InS (indium(II) sulfide) in Pnnm, #58 was studied in SG4 (remark: doubtful: it relaxed to a cell whose proportions differ from the given one's by over 8%), where its V/N equals 22.5 Å³ per atom. Measurements on it find a volume of 23.29 Å³/atom (diffraction).